- ordered Ta0.5Nb0.5S2 (space group #160): rVV10 bulk modulus 52 GPa
- Rh2Al2Si (space group P-3m1): PBEsol bulk modulus 180 GPa
- GaNiTlF6 (space group #149): CHGNet 0.3.0 (machine-learned potential) bulk modulus 34 GPa
- LuFeSi (space group P4/nmm): HSE06 bulk modulus 115 GPa
- Cd2Hg2SeTe3 (space group Fmm2): Stillinger-Weber (force field) bulk modulus 45 GPa
- ordered Mg0.4Hg0.4Zn0.2Te (space group #119): PBEsol bulk modulus 41 GPa
- W5Ti4Al (space group #123): HSE06 bulk modulus 193 GPa
- Nb7Ta2 (space group #12), at 2 GPa: PBEsol bulk modulus 195 GPa
- cubic BaSnO3 (space group Pm-3m), at 2 GPa: PBEsol bulk modulus 160 GPa [experiment: BaSnO3 (cubic perovskite, Pm-3m): bulk modulus = 178 GPa (powder, high-pressure x-ray diffraction)]
- V2ReS6 (space group Cm), on the lattice of Ta2ReS6: rVV10 bulk modulus 34 GPa
- MgCd5Se3Te3 (space group Pm): SevenNet-0 (machine-learned potential) bulk modulus 37 GPa
- K2Li2HfS4 (space group C2/m), on the lattice of K2Li2HfSe4: HISS bulk modulus 20 GPa
- PtAg3 (space group Pm-3m): MACE-MPA-0 (machine-learned potential) bulk modulus 114 GPa
- IrV2 (space group #139): HSE06 bulk modulus 279 GPa
- CrB-type YGe: HSE06 bulk modulus 84 GPa
- AlB2N2P (space group P3m1): PET-OMAD-S (machine-learned potential) bulk modulus 203 GPa
- AuCo7 (space group #225), on the lattice of Co7Cu: EAM (force field) bulk modulus 223 GPa
- Sn2Cu2PtCoZr2 (space group #115): r2SCAN bulk modulus 156 GPa
- Ni4Pt3PdMn6 (space group #1): PET-OMat-S (machine-learned potential) (remark: not the ground state) bulk modulus 130 GPa
- ZnTa2C (space group #166), on the lattice of Mo2ZnC: PBEsol bulk modulus 270 GPa
- Pt3RhIrLa (space group #74): r2SCAN bulk modulus 203 GPa
- BaNaAs (space group #189): PBEsol bulk modulus 33 GPa
- Pb2Si3O8 (space group #12): MACE-MPA-0 (machine-learned potential) bulk modulus 66 GPa
- Sr2HgSn (space group Pm-3m): PET-OMAD-S (machine-learned potential) bulk modulus 32 GPa
- Sc2AgGa2 (space group P4/mbm): SevenNet-l3i5 (machine-learned potential) bulk modulus 80 GPa
- ordered LaAl0.25Ga0.75O3 (space group #2): HSE06 bulk modulus 179 GPa
- AlZnPSe (space group #160): optPBE-vdW bulk modulus 68 GPa
- TiS (space group #109): MACE-MPA-0 (machine-learned potential) bulk modulus 165 GPa
- VBaAs2O8 (space group #12): CHGNet 0.3.0 (machine-learned potential) bulk modulus 43 GPa
- PtNiAl2 (space group I-4m2): r2SCAN bulk modulus 190 GPa
- Pt2NiAuAl6 (space group P3m1): MACE-MPA-0 (machine-learned potential) bulk modulus 144 GPa
- W2PbBa3O6F8 (space group #1): PET-OMat-S (machine-learned potential) bulk modulus 42 GPa